Simulation summary

- orthorhombic Ir6Rh6Ti3Al in Fmm2: r2SCAN meta-GGA density 14.34 g/cm³, mean distance to the nearest neighbour 2.677 Å, lattice constant a 7.655 Å, lattice constant b 7.674 Å, lattice constant c 15.31 Å, mean distance from Al to its 12 nearest neighbours 2.704 Å
- monoclinic ordered Ba0.75Sr0.25PdTe in C2: MACE-MPA-0 (machine-learned potential) formation energy -1.2 eV/atom
- Sr2Ir2Sn in C2/c: DFT (PBEsol) (remark: without LO-TO splitting) highest zone-center phonon frequency 200 cm-1
- monoclinic N2SI2 in P21/c: r2SCAN+rVV10 calculated band gap 1.9 eV
- monoclinic Sn4PtS5Se5 in Cm: PET-OMAD-S+D3(BJ) (machine-learned potential) bulk modulus 47 GPa
- tetragonal RhIn5 in I4/mcm, Vac_In[0] center (9-fold site), 24-atom supercell, In-rich conditions: r2SCAN+SOC (remark: doubtful) formation energy 0.3 eV
- Ba2Ag in P-3m1, (10-10) surface, 8.2 Å film: TM (remark: doubtful: it includes the strain energy of another functional's geometry) surface energy 0.5 J/m2
- orthorhombic MgRh3B in Amm2: WC density of states within about 0.4 eV of the Fermi level 0.657 states/eV per atom
- monoclinic ordered CdS0.2Se0.4Te0.4 in Cm, (010) slab, 4.4 Å thick film: HISS calculated smallest direct gap 3.099 eV
- ZrPd2Cu in I4/mmm: DFT (PBEsol) (remark: without LO-TO splitting) highest zone-center phonon frequency 202 cm-1
- cubic Y6In2NO in Fm-3m, S_N center, doped with 25% sulfur: r2SCAN meta-GGA density of states within about 0.4 eV of the Fermi level 0.493 states/eV per atom
- monoclinic TiMo6Co in C2/m, Vac_Mo[0] center (next to 3 Co, 10 Mo and 1 Ti), 24 atoms/cell: DFT (PBEsol) spin polarisation near the Fermi level 0.06 %, net spin moment of the cell 2.152 μB, largest spin moment on one atom 1.194 μB
- rhombohedral Ba2AgCu in R3m, (11-20) slab, 6.9 Å thick film: AM05 surface energy 0.7 J/m2
- monoclinic MgLi2SiSeS3 in Cm: PET-OMat-S (machine-learned potential) formation energy -1.1 eV/atom
- tetragonal ordered Mg0.6Hg0.4Se in I-4m2, (100) slab, 6.4 Å thick film: MS1 calculated smallest direct gap 1.225 eV
- tetragonal barium thioaluminate (BaAl2S4) in P4/nbm, (100) slab, 11.5 Å thick film: HISS+SOC calculated band gap 4.9 eV; vs lab value: bulk BaAl2S4 (cubic, Pa-3): band gap = 4.1 eV
- monoclinic Pd4CuSn in C2/m, (010) slab, 12.9 Å thick film: AM05 (remark: doubtful: it includes the strain energy of another functional's geometry) surface energy 1.7 J/m2
- orthorhombic MnBiS2Cl in Pnma: r2SCAN meta-GGA (remark: not the ground state) volume 23 Å³/atom; vs lab value: volume = 22.68 Å³/atom (diffraction)
- monoclinic ordered TlBr0.6I0.4 in C2/m, Vac_Br[0] center (6-fold site), 30 atoms/cell: r2SCAN meta-GGA (remark: doubtful: the moment doesn't fit the electron count, so bands are partly filled on this k-mesh) net spin moment of the cell 0.746 μB, largest spin moment on one atom 0.030 μB
- HfMoGe in Pnma: r2SCAN meta-GGA lattice constant a 6.985 Å, lattice constant b 3.529 Å, lattice constant c 8.312 Å, density 11.25 g/cm³, mean distance to the nearest neighbour 2.624 Å, shortest distance between two atoms 2.560 Å
- pyrite-type PbO2 in Pa-3: r2SCAN+rVV10 calculated band gap 0.0 eV; vs lab value: PbO2 (β, P42/mnm): optical gap = 1.7 eV
- ZrPdIn5 in P4/mmm, Ni substituting for Pd, 1 in 4: DFT (PBEsol) substitution energy 0.7 eV
- orthorhombic MgLa3Al in Cmcm, (001) slab, 5.4 Å thick film: r2SCAN+D3(BJ)+SOC surface energy 0.9 J/m2
- hexagonal FeRhNi6 in P-6m2: mBEEF density of states within about 0.4 eV of the Fermi level 0.851 states/eV per atom, spin polarisation near the Fermi level -59.30 %, largest spin moment on one atom 3.219 μB
- hexagonal TaCo in P63/mmc, (10-10) slab, 4.3 Å thick film: r2SCAN meta-GGA net magnetic moment 0.7 μB/atom
- trigonal HfZr2SiC4 in P3m1: r2SCAN meta-GGA formation energy -0.3 eV/atom
- trigonal NbMo3SSe7 in P3m1: GFN1-xTB (tight binding) (remark: doubtful: it relaxed to a cell whose proportions differ from the given one's by over 8%) density of states within about 0.4 eV of the Fermi level 0.264 states/eV per atom
- rhombohedral ordered ZnS0.2Se0.6Te0.2 in R3m: Stillinger-Weber (force field) (remark: without LO-TO splitting) highest zone-center phonon frequency 425 cm-1
- orthorhombic KCd2F5 in Immm, (100) slab, 7.0 Å thick film: HISS electron affinity 2.7 eV
- CuInGeO4 in Cc, Sn substituting for Ge, 1 in 4: vdW-DF2 (remark: doubtful: it includes the strain energy of another functional's geometry) substitution energy 0.7 eV
- rhombohedral Zr3O2 in R-3c: DFT (PBEsol) density of states within about 0.4 eV of the Fermi level 0.315 states/eV per atom
- cubic TiV2Mo in F-43m: r2SCAN meta-GGA density of states within about 0.2 eV of the Fermi level 1.720 states/eV per atom, mean Fermi velocity 3.653 10⁵ m/s